Computed values

Formula, Symmetry, System, experiment, Theory, Mean atomic volume [Å³/atom]
KRbAl₂Ge₂O₈, "P3, #143", +1% (0001) biaxial strain, -, SevenNet-0 (machine-learned potential), 16.6
YSc₂InN₄, "I-4m2, #119", +2.25% (001) biaxial strain, -, SevenNet-l3i5 (machine-learned potential), 13.2
Co₂PtNi₂, "R3m, #160", -, -, SevenNet-l3i5 (machine-learned potential), 12.1
BaPb₃, "R-3m, #166", uniaxial [0001] strain of +2%, -, TPSS, 34.0
1T-titanium(IV) selenide, -, -1.2% (0001) biaxial strain, unstrained TiSe2 (P-3m1): volume = 21.60 Å³/atom (diffraction), LDA, 19.8
magnesium metasilicate (MgSiO₃), "C2/m, #12", -1.5% (100) biaxial strain, unstrained MgSiO3 (Pbca): volume = 10.42 Å³/atom (diffraction), LDA, 9.6
Ba2RuSnO6, P4/mmm, -, -, GGA-PBEsol, 13.4
cesium hexafluoroniobate(V) (CsNbF₆), "R-3, #148", -, volume = 18.22 Å³/atom (diffraction), PET-OMAD-S (machine-learned potential), 18.8
Li₂AgCd, "F-43m, #216", -, -, GGA-PBEsol, 16.9
rutile-type iron difluoride, -, -, volume = 12.17 Å³/atom (diffraction), GGA-PBEsol, 12.0
copper (Cu), "Fm-3m, #225", +0.8% (001) biaxial strain, unstrained Cu (Fm-3m): volume = 11.60 Å³/atom (diffraction), LDA, 11.1
HfTi₃N₄, "Cmmm, #65", -, -, GFN1-xTB (tight binding), 9.3